First-principles data

1. CaAl₂SiSn (space group P3m1): PET-OMAD-S (machine-learned potential) second-order elastic constant C44 15.71 GPa, VRH Poisson's ratio 0.335, isotropic aggregate VP 4.678 km/s, speed of sound (shear waves, polycrystal) 2.329 km/s, Debye temperature from elastic constants 273.5 K
2. IrBaSiO₆ (space group P312): HSE12s (remark: doubtful) calculated band gap Eg 1.33 eV
3. cubic cesium silver bismuth bromide, at 4 GPa: PBEsol mean atomic volume 31.4 A^3/atom
4. Ba4Sr2Te5S (space group Cm): LDA (remark: doubtful: it includes the strain energy of another functional's geometry) E_f -1.93 eV/atom
5. Sn₂BeMgP₄ (space group I-4): PBEsol (remark: doubtful) average electronic part of the relative permittivity 10.75, polarization-averaged long-wavelength refractive index 3.279
6. CdCs₂Cl₃I (space group I4mm), with the lattice vectors of Cs₂PbCl₃I: TASK calculated band gap Eg 4.31 eV
7. NiPt (space group P4/mmm), on the lattice of RuPt: rSCAN calculated band gap Eg 0.00 eV [measured: unstrained Pt0.5Ni0.5 (alloy, disordered fcc, Fm-3m): band gap = 0 eV (a metal, no gap)]
8. GaInTe (space group P3m1), uniaxially strained by -1% along [0001]: HSE06 mean atomic volume 28.4 A^3/atom
9. Ti₂MgO₄ (space group Fd-3m), +2% [001] uniaxial strain, lateral dimensions fixed: PET-MAD-S 1.6 (machine-learned potential) lowest q = 0 optical phonon frequency ν_opt (minus sign if imaginary) 122.5 1/cm
10. RbB₂NbO₆ (space group R-3): PBEsol G_VRH 31.64 GPa, VRH-averaged elastic modulus E 78.33 GPa, second-order elastic constant C11 200.0 GPa, second-order elastic constant C12 21.93 GPa, second-order elastic constant C13 34.81 GPa
11. IrTi₂N (space group R-3m): PBEsol in-plane ρλ product 6.296 10⁻¹⁶ Ω m², ρ0 × λ (∥ c) 17.44 10⁻¹⁶ Ω m², VRH Poisson's ratio 0.301, isotropic aggregate VP 6.327 km/s, speed of sound (shear waves, polycrystal) 3.376 km/s, Debye temperature from elastic constants 489.2 K
12. AlTi₂N (space group P6₃/mmc), uniaxially strained by +1% along [1-100]: r2SCAN unit-cell parameter c 13.57 angstrom, crystal density 4.319 g/cm³, mean NN distance 2.263 angstrom, shortest center-to-vertex distance in the Ti coordination polyhedron 2.077 angstrom, largest Ti–ligand distance in the first coordination shell 2.088 angstrom, ⟨ε⊥⟩ -0.201 % [measured: unstrained AlTi2N (P63/mmc): a = 2.99, c = 13.61 Å; unstrained AlTi2N (hexagonal H phase, P63/mmc): density = 4.31 g/cm³ (298 K, calculated from lattice parameters)]
13. TlY₂CsSe₄ (space group P-6m2), uniaxially strained by -0.5% along [0001]: M06-SX calculated lowest direct bandgap 3.038 eV
14. BaZnO₂ (barium zincate) (space group P3₁21): r2SCAN+D3(BJ) average electronic part of the relative permittivity 3.880, polarization-averaged long-wavelength refractive index 1.970, birefringence (ne − no) 0.011
15. SeOF2 (space group P1), at 2 GPa: optB88-vdW mean atomic volume 14.6 A^3/atom [measured: SeOF2 (Pca21) at ambient pressure: volume = 16.44 Å³/atom (diffraction)]
16. HfAsSb (space group P4/nmm): TPSS (remark: doubtful: it includes the strain energy of another functional's geometry) E_f -0.46 eV/atom
17. AlOsMoLi (space group F-43m), (001) plane strained biaxially by +2.4%, remaining dimensions unchanged: PBEsol density of electronic states g(E) within roughly 0.2 eV on either side of the Fermi level 0.134 states/eV per atom, strain energy Es 20.45 meV/atom, direction-averaged in-plane stress σip (positive for tension) 9.519 GPa
18. AsAt₃ (space group R-3): LDA second-order elastic constant C13 9.96 GPa, second-order elastic constant C33 26.20 GPa, second-order elastic constant C44 7.93 GPa, VRH Poisson's ratio 0.265
19. Cu3SbS4 (space group P-43m): PBEsol density of electronic states g(E) within roughly 0.4 eV on either side of the Fermi level 0.362 states/eV per atom
20. Y3PdZn2 (space group P4/mmm): r2SCAN (remark: without LO-TO splitting) ω_max(Γ) 172 1/cm
21. NiCo₃Rh₂Ti₂ (space group Fmmm): PBEsol bulk modulus K 242 GPa
22. Ba2As (space group I4/mmm), +3% biaxial strain in the (100) plane: r2SCAN density of electronic states g(E) within roughly 0.2 eV on either side of the Fermi level 0.519 states/eV per atom, strain energy Es 14.24 meV/atom, direction-averaged in-plane stress σip (positive for tension) 1.963 GPa
23. PdF₄ (palladium tetrafluoride) (space group Fdd2), biaxially strained by +0.8% in the (001) plane: PBEsol strain energy Es 0.440 meV/atom, direction-averaged in-plane stress σip (positive for tension) 0.711 GPa
24. IrTi₇ (space group Pm-3): r2SCAN mean atomic volume 16.3 A^3/atom
25. TlMgRbF₄ (space group I4mm), biaxially strained by +1.2% in the (001) plane: r2SCAN+D4 mean atomic volume 16.4 A^3/atom
26. In₂S₂Se (space group Cc): r2SCAN (remark: without LO-TO splitting) ω_max(Γ) 353 1/cm
27. Ta₂La₄Na₂S₁₁O (space group P1): MACE-MPA-0+D3(BJ) (machine-learned potential) E_f -1.89 eV/atom
28. K2NiF4-type Ca2SiO4 (space group I4/mmm), +1.5% shear strain between [001] and [100]: rigid-ion Morse (force field) lowest q = 0 optical phonon frequency ν_opt (minus sign if imaginary) 184.6 1/cm
29. Bi₂AuAgSr₂ (space group Cm): r2SCAN mean atomic volume 30.0 A^3/atom
30. hexagonal cadmium sulfide, uniaxially strained by +1% along [0001]: DD-r2SCANH calculated band gap Eg 2.52 eV [measured: unstrained CdS (wurtzite, P63mc): band gap = 2.42 eV (at Γ)]
31. RhLa₂ (space group Pnnm): MACE-MPA-0 (machine-learned potential) Debye temperature from elastic constants 157.3 K
32. GaInAg₂Ti₂ (space group P-6m2): PET-OMAD-S (machine-learned potential) bulk modulus K 108 GPa